First-principles data

## rhombohedral CuGeAsSe (space group R3m)
PBEsol results
volume: 22 Å3/atom

## tetragonal AuNiSn4 (space group I-4m2)
BEEF-vdW results
volume: 24 Å3/atom

## monoclinic InGa5Al2As8 (space group C2), at a pressure of 1.5 GPa
r2SCAN results
volume: 23 Å3/atom

## Sb2PTe3 (space group Cm), +1% uniaxial strain along [001]
r2SCAN+D3(BJ) results
remark: doubtful: the cells may differ in a second way, such as a distortion that only some of them made, so their differences needn't come from the stated change
volume: 30 Å3/atom

## orthorhombic NiAgCu12Ge2 (space group Imm2), under biaxial strain of -1.2% in the (001) plane
r2SCAN results
volume: 12 Å3/atom

## orthorhombic PtCo3Si8 (space group Cmmm)
r2SCAN results
volume: 13 Å3/atom

## L12-ordered CoPt3, under biaxial strain of +1% in the (110) plane
AM05 results
volume: 14 Å3/atom
experiment: unstrained CoPt3 (Pm-3m): volume 14.06 Å³/atom (diffraction)

## monoclinic Au4Ag2Cd3 (space group C2/m), under biaxial strain of -0.8% in the (010) plane
HSE06 results
volume: 19 Å3/atom

## hcp Ru (space group P63/mmc)
PET-OMAD-S (machine-learned potential) results
volume: 13 Å3/atom
experiment: volume 13.57 Å³/atom (diffraction)

## trigonal MgMn2O8 (space group P-3m1)
rVV10 results
volume: 14 Å3/atom

## rhombohedral La2GeI2 (space group R-3m), at a pressure of 8 GPa
LDA results
volume: 30 Å3/atom
experiment: La2GeI2 (R-3m) at ambient pressure: volume 37.51 Å³/atom (diffraction)

## cubic Cd4Te3Se (space group P-43m), under biaxial strain of +0.8% in the (001) plane
r2SCAN results
volume: 34 Å3/atom

## 2H beta-CuCNS, ε_[11-20] = -4.5%, uniaxial
CHGNet 0.3.0+D3(BJ) (machine-learned potential) results
volume: 16 Å3/atom
experiment: unstrained CuCNS (Pbca): volume 16.53 Å³/atom (diffraction)

## orthorhombic Cu4InGaAl2S8 (space group Amm2), ε_[100] = +2%, uniaxial
SevenNet-l3i5 (machine-learned potential) results
volume: 20 Å3/atom

## trigonal TeP2O6F2 (space group P-3), under biaxial strain of +1% in the (0001) plane
rev-vdW-DF2 results
volume: 15 Å3/atom

## trigonal Zr2Sn2S5Se3 (space group P3m1)
PET-MAD-S 1.6+D3(BJ) (machine-learned potential) results
volume: 24 Å3/atom

## alpha-SrAl2O4, under biaxial strain of -0.5% in the (010) plane
r2SCAN results
volume: 14 Å3/atom
experiment: unstrained SrAl2O4 (P21): volume 13.71 Å³/atom (diffraction)

## Zn3STe2 (space group P3m1), +1% uniaxial strain along [1-100]
r2SCAN results
volume: 26 Å3/atom

## monoclinic Cd6SnS3Se4 (space group Cm), under biaxial strain of -2% in the (001) plane
r2SCAN results
volume: 22 Å3/atom

## hexagonal ScCo2C (space group P6_222), at a pressure of 5 GPa
PET-MAD-S 1.6 (machine-learned potential) results
volume: 11 Å3/atom

## tetragonal Ti2Ag3 (space group I4/mmm), at a pressure of 5 GPa
HSE06 results
volume: 17 Å3/atom

## tetragonal BaLa2FeS5 (space group I4/mcm), spin-polarized, FM
PBEsol results
volume: 23 Å3/atom

## monoclinic Mg6Te5Se (space group C2/m), ε_[010] = -2.4%, uniaxial
HSE06 results
volume: 25 Å3/atom

## monoclinic WSSe (space group Pm)
GFN1-xTB (tight binding) results
remark: doubtful: it relaxed to a cell whose proportions differ from the given one's by over 8%
volume: 18 Å3/atom